Q: What does B3PW91 give for Al3 Ga1 In2 N6 (Pm, No. 6)?
A: The calculated widest band gap in the vicinity of the Fermi level is 2.926 eV and the calculated HOMO-LUMO energy gap ΔE_HL is 2.926 eV.

Task: estimate the HSE06 hybrid DFT result for N substituting for O in CaBiO2I (Cmcm) (1 in 12).
Answer: calculated widest band gap in the vicinity of the Fermi level 1.911 eV, calculated HOMO-LUMO energy gap ΔE_HL 1.674 eV, total spin moment per cell 1 Bohr magnetons and maximum atom-resolved spin moment 0.539 Bohr magnetons

Task: estimate the DD-RSH-CAM result for a neutral vacancy on the lithium sublattice (V_Li) (site 4 of 6) in Li3TaO4 (trilithium tantalate) (P2/c, No. 13) (48-atom supercell).
Answer: calculated widest band gap in the vicinity of the Fermi level 4.205 eV, calculated HOMO-LUMO energy gap ΔE_HL 3.060 eV, total spin moment per cell 1 Bohr magnetons and maximum atom-resolved spin moment 0.502 Bohr magnetons
Experiment gives undoped Li3TaO4 (alloy, Fm-3m) a band gap of 4.65 eV.

Task: estimate the CAM-B3LYP result for selenium on the oxygen site (Se_O) (site 6 of 6) in Hf1 O6 Pb2 Ti1 (P-1, No. 2) (1 of 24 replaced).
Answer: calculated widest band gap in the vicinity of the Fermi level 6.547 eV and calculated HOMO-LUMO energy gap ΔE_HL 6.547 eV

Q: What does r2SCAN+D3(BJ) give for copper on the tin site (Cu_Sn) in O7 Sn2 Sr3 (Cmcm, No. 63) (1 of 4 replaced) (remark: doubtful: the cell's symmetry or starting geometry may have kept it from a lower structure)?
A: The calculated widest band gap in the vicinity of the Fermi level is 1.916 eV and the calculated HOMO-LUMO energy gap ΔE_HL is 0.000 eV.

Q: What does N12-SX give for a neutral molybdenum antisite on the tellurium site (Mo_Te) (site 2 of 5) in Mo3 Se3 Te5 W1 (P1, No. 1) (24-atom supercell)?
A: The calculated widest band gap in the vicinity of the Fermi level is 0.615 eV, the calculated HOMO-LUMO energy gap ΔE_HL is 0.615 eV, the total spin moment per cell is 2 Bohr magnetons and the maximum atom-resolved spin moment is 1.695 Bohr magnetons.

Task: estimate the DFT-LDA result for phosphorus on the sulfur site (P_S) in Mg3 S2 Se1 (Immm, No. 71) (1 of 18 replaced) (remark: doubtful).
Answer: calculated widest band gap in the vicinity of the Fermi level 1.629 eV

Q: What does r2SCAN meta-GGA give for Ag1 Ba1 S2 Sc1 Se1 (Cmcm, No. 63)?
A: The calculated widest band gap in the vicinity of the Fermi level is 1.379 eV and the calculated HOMO-LUMO energy gap ΔE_HL is 1.379 eV.

Q: What does DFT (PBEsol) give for a neutral vacancy on the zinc sublattice (V_Zn) (site 2 of 3) in Be3 Cd1 S7 Zn3 (R3m, No. 160) (42-atom supercell) (remark: doubtful: the moment doesn't fit the electron count, so bands are partly filled on this k-mesh)?
A: The calculated widest band gap in the vicinity of the Fermi level is 1.835 eV and the calculated HOMO-LUMO energy gap ΔE_HL is 0.000 eV.

Q: What does HSE06 hybrid DFT give for sulfur on the chlorine site (S_Cl) in a sheet of Cl2 Mn1 O2 Sn2 (1 of 10 replaced) (remark: not the ground state; doubtful: the step to a band edge, which was taken from another method's bands, may not hold here)?
A: The calculated widest band gap in the vicinity of the Fermi level is 2.198 eV.

Task: estimate the r2SCANh result for a neutral lithium interstitial (Li_i) in As1 O6 Pb1 V1 (P312, No. 149) (27-atom supercell) (remark: doubtful).
Answer: calculated widest band gap in the vicinity of the Fermi level 0.441 eV and calculated HOMO-LUMO energy gap ΔE_HL 0.000 eV

Q: What does HSE06 hybrid DFT give for mercury on the gallium site (Hg_Ga) (site 2 of 3) in Al1 Ga3 P2 Sb2 (Pmm2, No. 25) (4.17% Hg doping)?
A: The calculated widest band gap in the vicinity of the Fermi level is 0.624 eV and the calculated HOMO-LUMO energy gap ΔE_HL is 0.000 eV.

Q: What does HSE06 hybrid DFT give for a neutral vacancy on the nitrogen sublattice (V_N) (site 3 of 3) in Cl1 N3 Pb1 (P2_1/m, No. 11) (40-atom supercell)?
A: The calculated widest band gap in the vicinity of the Fermi level is 2.668 eV, the calculated HOMO-LUMO energy gap ΔE_HL is 0.980 eV, the total spin moment per cell is 1 Bohr magnetons and the maximum atom-resolved spin moment is 0.174 Bohr magnetons.

Task: estimate the rev-vdW-DF2 result for HfSe3 (hafnium triselenide) (P2_1/m, No. 11).
Answer: calculated widest band gap in the vicinity of the Fermi level 0.269 eV and calculated HOMO-LUMO energy gap ΔE_HL 0.269 eV
When it is measured, the band gap is 1.02 eV.

Q: What does HSE06 hybrid DFT give for tin on the silicon site (Sn_Si) in melilite-type dibarium magnesium disilicate (1 of 8 replaced)?
A: The calculated widest band gap in the vicinity of the Fermi level is 5.492 eV and the calculated HOMO-LUMO energy gap ΔE_HL is 5.492 eV.
When Ba2MgSi2O7 (phase not stated) is measured, the band gap is 7.44 eV (approximate, host of Eu-doped phosphor, photoluminescence excitation).

Q: What does r2SCAN meta-GGA give for a neutral vacancy on the selenium sublattice (V_Se) (4-fold site) in H1 K1 Se3 (P-1, No. 2) (30-atom supercell)?
A: The calculated widest band gap in the vicinity of the Fermi level is 1.227 eV and the calculated HOMO-LUMO energy gap ΔE_HL is 1.227 eV.

Q: What does HSE06 hybrid DFT give for Ag2ZnSnS3Te (P1)?
A: The calculated widest band gap in the vicinity of the Fermi level is 0.891 eV and the calculated HOMO-LUMO energy gap ΔE_HL is 0.891 eV.

Q: What does HSE06 hybrid DFT give for ruthenium on the vanadium site (Ru_V) in Mg1 O3 V1 (Cmcm, No. 63) (1 of 6 replaced)?
A: The calculated widest band gap in the vicinity of the Fermi level is 3.139 eV, the calculated HOMO-LUMO energy gap ΔE_HL is 3.139 eV, the total spin moment per cell is 7 Bohr magnetons and the maximum atom-resolved spin moment is 1.058 Bohr magnetons.

Q: What does DFT (PBEsol) give for N substituting for O (site 2 of 3) in TeO2 (Ima2) (1 in 32)?
A: The calculated widest band gap in the vicinity of the Fermi level is 1.855 eV and the calculated HOMO-LUMO energy gap ΔE_HL is 0.218 eV.
In the lab, undoped TeO2 (α, P41212) shows an optical gap of 3.75 eV.

Task: estimate the HSE06+D3(BJ) result for selenium on the nitrogen site (Se_N) in Ag1 H4 N1 S4 W1 (I-4, No. 82) (1 of 4 replaced).
Answer: calculated widest band gap in the vicinity of the Fermi level 1.498 eV, calculated HOMO-LUMO energy gap ΔE_HL 0.703 eV, total spin moment per cell 1 Bohr magnetons and maximum atom-resolved spin moment 0.605 Bohr magnetons

Task: estimate the HSE06+D3(BJ) result for a neutral cadmium self-interstitial (Cd_i) in At2 Cd1 (R-3m, No. 166) (24-atom supercell).
Answer: calculated widest band gap in the vicinity of the Fermi level 1.092 eV and calculated HOMO-LUMO energy gap ΔE_HL 0.000 eV

Task: estimate the HSE12s result for WMo3S2Se6 (P-6m2).
Answer: calculated widest band gap in the vicinity of the Fermi level 0.833 eV and calculated HOMO-LUMO energy gap ΔE_HL 0.833 eV

Q: What does HSE06 hybrid DFT give for Sb substituting for P (site 4 of 4) in SrP3 (C2/m) (1 in 24)?
A: The calculated widest band gap in the vicinity of the Fermi level is 0.863 eV and the calculated HOMO-LUMO energy gap ΔE_HL is 0.863 eV.

Task: estimate the TASK result for Ca1 Ge2 O5 (P-1, No. 2).
Answer: calculated widest band gap in the vicinity of the Fermi level 4.430 eV and calculated HOMO-LUMO energy gap ΔE_HL 4.430 eV

Q: What does PBEsol+D3(BJ) give for gallium on the mercury site (Ga_Hg) in Cd5 Hg1 S3 Se3 (P3m1, No. 156) (1 of 4 replaced)?
A: The calculated widest band gap in the vicinity of the Fermi level is 0.291 eV and the calculated HOMO-LUMO energy gap ΔE_HL is 0.000 eV.

Task: estimate the MVS result for antimony on the vanadium site (Sb_V) in scheelite-type yttrium vanadate (1 of 4 replaced).
Answer: calculated widest band gap in the vicinity of the Fermi level 3.249 eV and calculated HOMO-LUMO energy gap ΔE_HL 3.249 eV
In the lab, undoped YVO4 (I41/amd) shows an optical gap of 4.0 eV (absorption edge, approximate).

Q: What does HSE06 hybrid DFT give for As substituting for Sb (site 3 of 3) in In3Ga2Sb5 (F222) (1 in 15)?
A: The calculated widest band gap in the vicinity of the Fermi level is 0.288 eV and the calculated HOMO-LUMO energy gap ΔE_HL is 0.288 eV.

Q: What does HSE06 hybrid DFT give for phosphorus on the sulfur site (P_S) (site 3 of 4) in Mg3 S4 Se2 Zn3 (P3m1, No. 156) (6.25% P doping) (remark: doubtful: the run may have ended in a false, metastable or unconverged electronic or spin state)?
A: The calculated widest band gap in the vicinity of the Fermi level is 2.961 eV, the total spin moment per cell is 0.000 Bohr magnetons and the maximum atom-resolved spin moment is 0.000 Bohr magnetons.

Q: What does HISS give for a neutral Cl interstitial in Cs2RhF4Cl2 (I4/mmm) (36-atom cell) (remark: doubtful)?
A: The calculated widest band gap in the vicinity of the Fermi level is 1.696 eV.

Task: estimate the HSE06 hybrid DFT result for a neutral indium antisite on the gold site (In_Au) in Au1 Ba2 In1 O4 (P4/mmm, No. 123) (32-atom supercell) (remark: doubtful).
Answer: calculated widest band gap in the vicinity of the Fermi level 0.763 eV

Task: estimate the GW (G0W0@r2SCAN) result for ZnIn2SnAs4 (I-42m).
Answer: calculated widest band gap in the vicinity of the Fermi level 0.330 eV and calculated HOMO-LUMO energy gap ΔE_HL 0.330 eV

Task: estimate the r2SCAN meta-GGA result for tellurium on the silicon site (Te_Si) (site 1 of 2) in SiO2 (silicon(IV) oxide) (P2_12_12_1, No. 19) (1 of 8 replaced).
Answer: calculated widest band gap in the vicinity of the Fermi level 4.255 eV and calculated HOMO-LUMO energy gap ΔE_HL 4.255 eV
In the lab, undoped SiO2 (phase not stated) shows a band gap of 9.0 eV (300 K).